DFT results

When rutile SnO2 in P42/mnm is calculated with B3LYP, the calculated least direct gap is 2.83 eV. Experiment gives SnO2 (P42/mnm) a band gap of 3.7 eV (n-type).

When C15 LaPt<sub>2</sub> in No. 227 is calculated with revTPSS, the volume is 19.4 Å³/atom. As measured, it has a volume of 19.63 Å³/atom (diffraction).

When Ba3 O15 Sr2 Ti5 in No. 12 is calculated with optB88-vdW, the volume is 12.6 Å³/atom.

We ran r²SCANh on gamma-Ni<sub>2</sub>SiO<sub>4</sub> and found that its calculated band gap is 4.31 eV.

We ran vdW-DF2 on Ba3 Bi2 O9 Te1 in No. 165 and found that its formation energy is -2.14 eV/atom.

When Se3 Zr1 in No. 11 is calculated with SCAN, the volume is 24.7 Å³/atom. When it is measured, the volume is 23.74 Å³/atom (diffraction).

When Mn2 O4 Si1 in No. 62 is calculated with revPBE+D3 (remark: D3 may have made this false), the lattice constant a is 10.461 Å, the lattice constant b is 6.255 Å and the lattice constant c is 4.903 Å. Measurements on it find a = 10.596, b = 6.257, c = 4.902 Å (diffraction, on the paper's own axes).

We ran r²SCAN+D4 on CaTe2O5 in P21/c and found that its lattice constant a is 9.402 Å, its lattice constant b is 5.677 Å, its lattice constant c is 11.042 Å and its cell angle β is 115.04 degrees.

We ran RPBE on Ba1 Eu2 O5 Zn1 in No. 62 and found that its volume is 15.4 Å³/atom. Experimentally, it has a volume of 14.48 Å³/atom (diffraction).

When ZnAs in Pbca (on the r2SCAN structure) is calculated with G0W0 and the Wannier-Mott model, for the lowest exciton, which may be dark or indirect (remark: estimated for the indirect exciton, with the direct one at 1.32 eV, and with the binding by the Wannier–Mott model), the calculated optical gap is 0.87 eV. Experimentally, it has a band gap of 0.9 eV (diffuse reflectance).

We ran optB86b-vdW on Cr2GeC MAX phase in P63/mmc and found that its spin moment of Cr is 0.67 μB.

We ran HSE06+D3 on Co3 Lu1 in No. 166 and found that its lattice constant a is 5.060 Å and its lattice constant c is 23.443 Å. In experiments on it, a = 4.955, c = 24.101 Å (PuNi3 type, X-ray diffraction).

We ran PBE0 on LiLuF4 in I41/a and found that its volume is 11.6 Å³/atom.

When delafossite CuGaO2 in R-3m is calculated with vdW-DF2 (remark: without LO-TO splitting), the highest zone-center phonon is 639 cm-1. As measured, CuGaO2 (R-3m) has a highest zone-centre phonon of 729 cm⁻¹ (rhombohedral delafossite, Raman spectroscopy).

We ran revTPSS on rock-salt SrSe and found that its TO phonon at Γ is 135 cm⁻¹. Experiment gives it a zone-centre TO phonon of 141 cm⁻¹.

When Eu1 Ge3 Ir1 in No. 107 is calculated with B3LYP, the volume is 20.9 Å³/atom.

We ran HSEsol on Nd2Zr2O7 in Fd-3m (remark: the highest of several) and found that its LO phonon at Γ is 688 cm⁻¹.

When schafarzikite (FeSb<sub>2</sub>O<sub>4</sub>) is calculated with HSE06, the calculated least direct gap is 2.05 eV.

We ran r²SCAN+D3 on scheelite-type CaMoO<sub>4</sub> in No. 88 and found that its electronic permittivity is 3.79.

When rock-salt AgBr in No. 225 (on the r2SCAN structure) is calculated with HSE06, the calculated band gap is 2.02 eV. When it is measured, the band gap is 2.6 eV (NaCl structure, 298 K).

When Cd4P2I3 in Pbca is calculated with AM05, the calculated least direct gap is 1.58 eV.

When F4 O1 W1 in No. 2 is calculated with HSE06, corrected for spin-orbit coupling (remark: it relaxed far from the starting structure), the calculated least direct gap is 6.54 eV.

When B3 Ca5 F1 O9 in No. 8 is calculated with optB86b-vdW, the volume is 12.6 Å³/atom. Measurements on it find a volume of 12.59 Å³/atom (diffraction).

We ran OFR2 on Pb1 Pt1 in No. 194 and found that its formation energy is -0.29 eV/atom. As measured, it has a formation enthalpy of -69.39 kJ/mol, or -0.3596 eV/atom (high-temperature direct synthesis calorimetry).

When Yb2Ti2O7 in Fd-3m is calculated with rev-vdW-DF2, the formation energy is -3.24 eV/atom.

We ran optB86b-vdW on Cs1 Te3 Tm1 Zn1 in No. 63 and found that its volume is 34.8 Å³/atom. Experiment gives it a volume of 34.86 Å³/atom (153 K, diffraction).

We ran LAK on AlB2-type LuB<sub>2</sub> and found that its formation energy is -0.69 eV/atom.

We ran LDA on Ti<sub>3</sub>GeC<sub>2</sub> MAX phase and found that its isotropic shear modulus is 145 GPa, its isotropic Young's modulus is 351 GPa, its isotropic Poisson's ratio is 0.209, its elastic constant C11 is 397 GPa, its elastic constant C12 is 106 GPa and its elastic constant C13 is 111 GPa. Experimentally, it has a shear modulus of 142 GPa (300 K, ultrasonic pulse echo), a Young's modulus of 347 GPa (polycrystal, 298 K, resonant ultrasound spectroscopy) and a Poisson's ratio of 0.19 (300 K, ultrasonic pulse echo).

When C15 LaRh<sub>2</sub> is calculated with optB88-vdW, the volume is 19.0 Å³/atom. As measured, it has a volume of 18.63 Å³/atom (diffraction).

We ran B3LYP on alpha-MnAs and found that its magnetic moment is 2.00 μB/atom. In the lab, it shows a saturation moment per atom of 1.7 μB (NiAs type, 0 K).

When B1 LiCl is calculated with vdW-DF-cx, the lattice constant a is 5.101 Å. In the lab, it shows a = 5.14 Å (rock-salt, 323 K, salt in PDMS foam, dry N2, partly dehydrated, in situ XRD).

When Cu2 Ge1 Se4 Zn1 in No. 82 is calculated with r²SCAN+D3, the formation energy is -0.42 eV/atom.